Simulation summary

At the HSE06+D3 level, SnGeS2Se2 (space group Cm) (+2% biaxial strain in the (100) plane) shows a calculated electronic band gap of 1.31 eV.

At the PBEsol+DMFT level, FeB-type MnB (space group Pnma) shows a calculated electronic band gap of 0.00 eV. In the lab, MnB (Pnma) shows a band gap of 0 eV (a metal, no gap).

According to r²SCANh, Ga₂TeSe (space group P3m1) (ordered P3m1 structure with 33% unlike-atom pairs) has a calculated electronic band gap of 1.08 eV. In the lab, GaTe0.5Se0.5 (alloy, monoclinic, C2/m) shows a band gap of 1.8 eV (nanostructure, photoluminescence).

According to DFT-r2SCAN, Cd₃PbS₃Se (space group P4/mmm) has a calculated electronic band gap of 0.00 eV.

According to HSE12s, Cd3WN4 (space group I-42m) has a calculated electronic band gap of 2.14 eV.

At the DFT-HSE06 level, the Fe-Pd-Pt compound FePd₄Pt₄ (space group C2/m) (in the FePd₄Ni₄ lattice) shows a calculated electronic band gap of 0.00 eV.

According to DFT-r2SCAN, iron cobalt boride (FeCo₂B) (space group Pnma) (+1.2% (010) biaxial strain) has a calculated electronic band gap of 0.00 eV.

According to DFT (LDA), AlBNSb (space group P3m1) (P = 2 GPa) has a calculated electronic band gap of 0.00 eV.

At the DFT-PBEsol level, Hf6AlGaN2 (space group Amm2) (+1.6% uniaxial strain along [001]) shows a calculated electronic band gap of 0.00 eV.

According to DFT-HSE06, Pt₂VTeSe₅ (space group Cm) has a calculated electronic band gap of 0.00 eV.

At the DFT-HSE06 level, BaSrSeTe (space group R3m) shows a calculated electronic band gap of 2.46 eV.

At the HSE06+D3 level, krypton (Kr) (space group Fm3̄m) shows a calculated electronic band gap of 8.64 eV. In the lab, Kr (solid, Fm-3m) shows a band gap of 11.6 eV (single crystal).

According to DFT-HSE06, the Fe-Co-Pd-Ni compound Fe₂CoPdNi₄ (space group P4/mmm) (in the Fe₂PtPdNi₄ lattice) has a calculated electronic band gap of 0.00 eV.

According to PBEsol+D3(BJ), Cs2Mg2KTlTe4 (space group Cm) has a calculated electronic band gap of 1.74 eV.

According to TM, scandium bismuth sulfide (ScBiS₃) (space group P1̄) has a calculated electronic band gap of 1.56 eV.

According to HISS, C₁₂H₁₆NiO₂Se₈ (space group P1̄) has a calculated electronic band gap of 0.73 eV.

At the PBE0 level, Ga₃Al₂P₄As (space group R3m) shows a calculated electronic band gap of 2.63 eV.

At the DFT-PBEsol level, lutetium copper oxide (LuCuO₃) (space group Pm3̄m) (in the LaCuO₃ lattice) shows a calculated electronic band gap of 0.00 eV.

According to DFT-HSE06, CsCl-type RhIn (space group Pm3̄m) (+3% equibiaxial strain in (001), other strain components zero) has a calculated electronic band gap of 0.00 eV.

According to HSE12s, zirconium molybdenum tungsten oxide (ZrMoWO₈) (space group Cm) (P = 3 GPa) has a calculated electronic band gap of 4.66 eV.

According to DFT-r2SCAN, indium gallium antimonide (In₄GaSb₅) (space group R3̄m) (P = 2 GPa) has a calculated electronic band gap of 0.00 eV. As measured, Ga0.2In0.8Sb (alloy, F-43m) at ambient pressure has a band gap of 0.23 eV (polycrystal, 300 K, electrical and optical).

At the DFT-HSE06 level, beta-Li3TaO4 (space group C2/c) (at 10 GPa) shows a calculated electronic band gap of 6.06 eV. Experimentally, Li3TaO4 (C2/c) at ambient pressure has a smallest direct gap of 4.85 eV (diffuse reflectance).

At the LDA+U level, barium calcium titanium oxide (Ba₂Ca₄TiO₈) (space group I4/mmm) shows a calculated electronic band gap of 2.53 eV.

At the DFT-PBEsol level, MnCoGe (space group Pnma) (+3.38% shear strain between [100] and [001]) shows a calculated electronic band gap of 0.00 eV.

According to MS-PBEl, strontium lanthanum platinum phosphide (SrLaPt₂P₂) (space group P3̄m1) (-2% (0001) biaxial strain) has a calculated electronic band gap of 0.00 eV.

At the DFT-HSE06 level, titanium palladium germanide (TiPdGe) (space group Pnma) shows a calculated electronic band gap of 0.00 eV.

According to PBEsol+DMFT, barium nickel oxide (Ba₃NiO₄) (space group R3̄c) has a calculated electronic band gap of 2.69 eV.

At the GW (G₀W₀@r²SCAN) level, Cs₂H₂Te (space group C2/c) shows a calculated electronic band gap of 4.32 eV.

According to DFT-HSE06, BeCu₂SiTe₄ (space group I4̄2m) has a calculated electronic band gap of 0.82 eV.

At the HSE12 level, MgIn₂SiN₄ (space group I4̄2m) (+2.4% (001) biaxial strain) shows a calculated electronic band gap of 2.70 eV.

According to WC, Ta₅C₃As₂ (space group R3̄m) (in the Ta₅C₃P₂ lattice) has a calculated electronic band gap of 0.00 eV.

At the DFT-HSE06 level, In₅N₂P₂Sb (space group R3m) (P = 2 GPa) shows a calculated electronic band gap of 0.00 eV.